First-principles data

PET-OMat-S (machine-learned potential) gives GaAlSb2 (P3m1) a volume of 30.1 Å³ per atom.
DFT-PBEsol predicts that GeSiN2O (#8) has a volume of 12.8 Å³ per atom.
PET-OMAD-S (machine-learned potential) predicts that CdZnSeTe (#160) has a volume of 28.0 Å³ per atom.
DFT-r2SCAN gives WMo (Amm2) a volume of 15.8 Å³ per atom.
DFT-PBEsol gives Ti3CrN4 (C2/m) a volume of 9.0 Å³ per atom.
MACE-MPA-0 (machine-learned potential) gives Cs2Mg2BrCl2I3 (Pm) a volume of 38.0 Å³ per atom.
DFT (LDA) predicts that Y2InGaO6 (#146) has a volume of 12.4 Å³ per atom.
SevenNet-0 (machine-learned potential) predicts that LiNbO3-type LiTaO3 has a volume of 10.9 Å³ per atom. In experiments on it, the volume is 10.56 Å³/atom (diffraction).
DFT-PBE predicts that ordered Mg0.25Zn0.75Te (#215) has a volume of 30.7 Å³ per atom.
PET-OMAD-S+D3(BJ) (machine-learned potential) predicts that Sb2Se3 (#62) has a volume of 24.6 Å³ per atom. In experiments on Sb2Se3 (Pnma), the volume is 27.09 Å³/atom (diffraction).
DFT-PBEsol gives NaLi2Rh3O6 (#12) a volume of 9.8 Å³ per atom.
DFT-PBEsol predicts that ordered Sn0.25Si0.75 (#160) has a volume of 23.3 Å³ per atom.
DFT-r2SCAN predicts that MgCdIn4S8 (#216) has a volume of 22.9 Å³ per atom.
SevenNet-l3i5 (machine-learned potential) gives monoclinic RbTaO3 a volume of 17.3 Å³ per atom. Experiment gives RbTaO3 (C2/m) a volume of 16.53 Å³/atom (diffraction).
DFT (LDA) predicts that In4S3 (#58) has a volume of 23.8 Å³ per atom.
DFT-PBEsol gives C49 TiSi2 (#63) a volume of 13.9 Å³ per atom. In the lab, TiSi2 (Fddd) shows a volume of 14.14 Å³/atom (diffraction).
SevenNet-0 (machine-learned potential) gives Zr2SiGe (Pmn21) a volume of 18.4 Å³ per atom.
MACE-MPA-0 (machine-learned potential) predicts that ScGaO3 (#12) has a volume of 12.1 Å³ per atom.
DFT-PBEsol predicts that W12TaMo (#2) has a volume of 15.8 Å³ per atom.
GFN1-xTB (tight binding) predicts that wurtzite AlP has a volume of 21.5 Å³ per atom.
MACE-MPA-0 (machine-learned potential) gives RhCo (P63/mmc) a volume of 12.9 Å³ per atom.
DFT-r2SCAN predicts that HfSnTe2Se2 (#5) has a volume of 36.8 Å³ per atom.
RPBE predicts that ZnPb3 (#221) has a volume of 30.1 Å³ per atom.
DFT-PBE gives ordered Sc0.8Al0.2N (#12) a volume of 10.9 Å³ per atom.
GFN1-xTB (tight binding) gives ordered Si0.75Ge0.25 (#9) a volume of 20.8 Å³ per atom.
r2SCAN+D3(BJ) predicts that Pt4SSe7 (Pm) has a volume of 20.7 Å³ per atom.
DFT-PBE predicts that PbTa2SiC2Ge2 (#3) has a volume of 19.3 Å³ per atom.
DFT-PBE predicts that Ti2MoNiSi4 (#6) has a volume of 14.4 Å³ per atom.
MACE-MPA-0 (machine-learned potential) gives Ga2B2N2SbAs (#6) a volume of 14.3 Å³ per atom.
DFT-PBE gives BaPbHfZrO6 (#47) a volume of 14.8 Å³ per atom.
DFT-PBEsol gives Na2Sb2TeSe3 (Pm) a volume of 26.7 Å³ per atom.
DFT-PBEsol gives K4HfZrF12 (#5) a volume of 14.2 Å³ per atom.